DFT results

formula, space group, system, functional, remark, result, lab value
MoSSe, P6₃mc, "isolated sheet, 1L", HSE06@PBE, -, computed band gap 2.3 eV, "MoSSe (P3m1): optical gap = 1.78 eV (film, 1 layer, 0 K, photoluminescence of the neutral exciton)"
GeSiTa₆, Pm3̄, "As_Si, 1 out of 4", r2SCAN meta-GGA, -, density of states within about 0.4 eV of the Fermi level 0.846 states/eV per atom, -
lead(II) oxalate (PbC₂O₄), P1̄, "isolated sheet, 2L", DFT-LDA, -, electron affinity 3.1 eV, -
wurtzite magnesium selenide, P6₃mc, "(101̄0) slab, 11.0-Å-thick slab", PET-MAD-S 1.6 (machine-learned potential), -, surface energy 0.5 J/m2, -
N₂ScY, Cm, "neutral Sc_Y (site 3 of 3), pure-element reservoirs, 36-atom supercell", RPBE, doubtful: it includes the strain energy of another functional's geometry, formation energy -0.6 eV, -
alpha-HgI2, P42/nmc, "sheet, 5 layers", r2SCAN+D4, -, computed band gap 1.6 eV, "bulk HgI2 (tetragonal (red), P42/nmc): band gap = 2.1 eV (single crystal)"
PdPtSi₂, Pmc2₁, "(010) slab, 12.0-Å-thick slab", GGA-PBEsol, -, surface energy 2.2 J/m2, -
AlGaIn₂S₂Te₂, C2, -, PET-OMAD-S (machine-learned potential), -, highest zone-centre vibration of the computed cell 302.6 cm⁻¹, -
Se₃Te₂Zn₅, Imm2, -, Stillinger-Weber (force field), without LO-TO splitting, highest zone-center phonon 326 cm-1, -
dizinc stannate (Zn₂SnO₄), Pbam, "(010) slab, 4.9-Å-thick slab", r2SCAN meta-GGA, -, ionization potential 6.3 eV, Zn2SnO4 (Fd-3m): ionisation energy = 7.94 eV
BiO₄PS₄Ta₂, Cm, -, PBE+D3(BJ), -, mean spacing of the layers 5.101 Å, -
monoclinic HfO2, P21/c, -, MACE-MPA-0 (machine-learned potential), -, volume 12 Å³/atom, volume = 11.53 Å³/atom (diffraction)
Cd₅S₃Se₂, R3m, "(112̄0) slab, 4.2-Å-thick slab", GGA-PBEsol, -, ionization potential 5.9 eV, -
Ga₄Se₃Te, Cm, -, MACE-MPA-0+D3(BJ) (machine-learned potential), -, volume 26 Å³/atom, -
Co₃Ta, -, "slab model of the (0001) surface, ≈10 Å thick, Co → Al substitution at the outermost Co sites", GGA-PBE, doubtful, work function 4.1 eV, -
YPtGa3, I-4m2, "neutral Pt vacancy, 25-atom cell", DFT-LDA, -, density of states within about 0.4 eV of the Fermi level 0.392 states/eV per atom, -
Hf3WO8, Cmmm, -, MACE-MPA-0 (machine-learned potential), -, volume 13 Å³/atom, -
Al₂CoIr, Fm3̄m, "(110) slab, 4.1-Å-thick slab", MACE-MPA-0 (machine-learned potential), -, surface energy 2.0 J/m2, -
SiO2, P1, "neutral O vacancy (site 2 of 8), 24-atom cell, O-rich", r2SCAN meta-GGA, -, formation energy 6.0 eV, -
M'-type yttrium orthotantalate, -, "neutral Ta_Y, pure-element reservoirs, 24-atom supercell", SevenNet-l3i5 (machine-learned potential), -, formation energy 5.4 eV, -
rutile ruthenia, -, "N_O, 1 out of 16", SevenNet-l3i5 (machine-learned potential), -, substitution energy 2.8 eV, -
MoO₆W, Pmn2₁, "isolated sheet, 3L", rVV10, doubtful, electron affinity 7.0 eV, -
B₅N₆Sc, Amm2, -, PBE+D3(BJ), -, volume 9 Å³/atom, -
Mo₃P₅TaW, P3m1, "As_P (site 4 of 5), 1 out of 20", LAK, doubtful: it includes the strain energy of another functional's geometry, substitution energy 0.9 eV, -
C₂MoSi, P3m1, "(112̄0) slab, 9.3-Å-thick slab", r2SCAN meta-GGA, -, mean distance to the nearest neighbour 1.892 Å; distance between the film's outermost nuclei 8.043 Å; shortest distance between two atoms 1.798 Å, -
magnesium difluoride (MgF₂), Pa3̄, "(001) slab, 7.4-Å-thick slab", GGA-PBE, -, electron affinity 2.5 eV, -
Al₂AsGaP₂, Imm2, -, GGA-PBE, doubtful: it includes the strain energy of another functional's geometry, formation energy -0.5 eV/atom, -
molybdic anhydride (MoO₃), P4/nmm, -, r2SCAN meta-GGA, -, shear modulus (Hill average) 72.93 GPa; Young's modulus (Hill average) 178.0 GPa; elastic constant C11 296.5 GPa; elastic constant C12 147.4 GPa; elastic constant C13 58.17 GPa; elastic constant C33 81.63 GPa, -
TaNbN2, Imm2, "(100) surface, 10.1 Å film", LAK, -, work function 4.8 eV, -
sodium metaantimonite (NaSbO₂), C2/c, "(001) slab, 8.7-Å-thick slab", GGA-PBEsol, -, ionization potential 4.7 eV, -
zinc-blende tantalum(IV) carbide, -, "(110) slab, 15.3-Å-thick slab", DFT-LDA, -, work function 4.4 eV, TaC (Fm-3m): work function = 3.7 eV (vacuum work function)
ZrO2, Pnma, "(010) surface, 5.1 Å film", GGA-PBEsol, -, ionization potential 5.8 eV, -